Calculated properties

| Crystal | Symmetry | System | Theory | Remark | Maximum zone-center phonon frequency (no LO-TO splitting) [1/cm] | experiment |
|---|---|---|---|---|---|---|
| CuPt-ordered Ga0.5Al0.5As | - | - | PET-MAD-S 1.6 (machine-learned potential) | without LO-TO splitting | 362 | - |
| ZrS2 | - | sheet | GFN1-xTB (tight binding) | without LO-TO splitting | 283 | - |
| delta-TiN | - | - | DFT-PBE | without LO-TO splitting | 507 | - |
| TaNb3As2Sb2 | Pmm2 | - | DFT (r2SCAN) | without LO-TO splitting | 252 | - |
| WZ InAs | - | - | PET-OMAD-S (machine-learned potential) | without LO-TO splitting | 209 | InAs (P63mc): highest zone-centre phonon = 217.2 cm⁻¹ (nanostructure, 78 K, Raman scattering) |
| GaAl2B2N5 | R3m | -3.6% strain along [0001], no Poisson relaxation | DFT-PBE | without LO-TO splitting | 1197 | - |
| wurtzite AlP | - | +3% [1-100] uniaxial strain | DFT-PBE | without LO-TO splitting | 417 | - |
| Ca3SbN | Pm-3m | - | DFT-PBEsol | without LO-TO splitting | 317 | - |
| CdI2-type SnSe2 | - | external pressure of 6 GPa | DFT (LDA) | without LO-TO splitting | 243 | - |
| In2GaAlO6 | Cm | - | MACE-MPA-0 (machine-learned potential) | without LO-TO splitting | 676 | - |
| 2H-WSe2 | P63/mmc | +2% biaxial strain in the (0001) plane | PET-OMat-S+D3(BJ) (machine-learned potential) | without LO-TO splitting | 299 | unstrained WSe2 (P63/mmc): highest zone-centre phonon = 310 cm⁻¹ (resonant Raman scattering) |
| Al5N4As | I-4 | - | PET-MAD-S 1.6+D3(BJ) (machine-learned potential) | without LO-TO splitting | 674 | - |
| Na2PtO2 | Immm | - | DFT-PBE | without LO-TO splitting | 529 | - |
| GeSe | - | sheet, under an in-plane biaxial strain of +3% | DFT-PBEsol | without LO-TO splitting | 242 | - |
| WMoO6 | Fm-3m | - | DFT-PBEsol | without LO-TO splitting | 1023 | - |
| LuGaAl2O6 | R3 | - | DFT-PBE | without LO-TO splitting | 671 | - |
| AgCl | F-43m | +2% uniaxial strain along [110] | DFT-PBE | without LO-TO splitting | 125 | unstrained AgCl (Fm-3m): highest zone-centre phonon = 105 cm⁻¹ (290 K, far-infrared reflection) |
| B2 MgSc | Pm-3m | +1% [110] uniaxial strain | DFT-PBEsol | without LO-TO splitting | 267 | - |
| Na2TaNbO6 | Pm | - | MACE-MPA-0 (machine-learned potential) | doubtful; without LO-TO splitting | 881 | - |
| Ta2NbN3 | R32 | - | SevenNet-l3i5 (machine-learned potential) | without LO-TO splitting | 568 | - |
| Al4P3Sb | Cm | on the lattice of Ga4P3Sb | DFT (r2SCAN) | without LO-TO splitting | 445 | - |
| tetragonal MoO2 | - | - | DFT-PBEsol | without LO-TO splitting | 618 | MoO2 (monoclinic, P21/c): highest zone-centre phonon = 740 cm⁻¹ (film, Raman spectroscopy) |
| In3GaAl2As6 | P3m1 | - | PET-OMAD-S (machine-learned potential) | without LO-TO splitting | 353 | - |
| antifluorite Li2Te | Fm-3m | - | PBE+D3 | without LO-TO splitting | 311 | - |
| SnO2 | I4_1/amd | in the TiO2 lattice | DFT-PBEsol | without LO-TO splitting | 987 | unstrained SnO2 (rutile, P42/mnm): highest zone-centre phonon = 782 cm⁻¹ (single crystal, B2g, Raman active) |
| ordered AlP0.75As0.25 | Amm2 | +2.4% strain along [010], no Poisson relaxation | DFT-PBEsol | without LO-TO splitting | 416 | - |
| SnSi3 | P-4m2 | +3% biaxial strain in the (001) plane | DFT-PBE | without LO-TO splitting | 418 | - |
| InBN2 | R3m | - | DFT (LDA) | without LO-TO splitting | 1172 | - |
| C2Si3O10 | C2 | - | MACE-MPA-0 (machine-learned potential) | without LO-TO splitting | 1184 | - |
| Nb2N | P-3m1 | - | DFT (r2SCAN) | without LO-TO splitting | 526 | - |
| Cd3ZnSe2Te2 | P3m1 | -4.5% strain along [0001], no Poisson relaxation | Stillinger-Weber (force field) | without LO-TO splitting | 310 | - |
| ordered Hf0.5Zr0.5 | P-6m2 | external pressure of 1.5 GPa | DFT-PBE | without LO-TO splitting | 132 | - |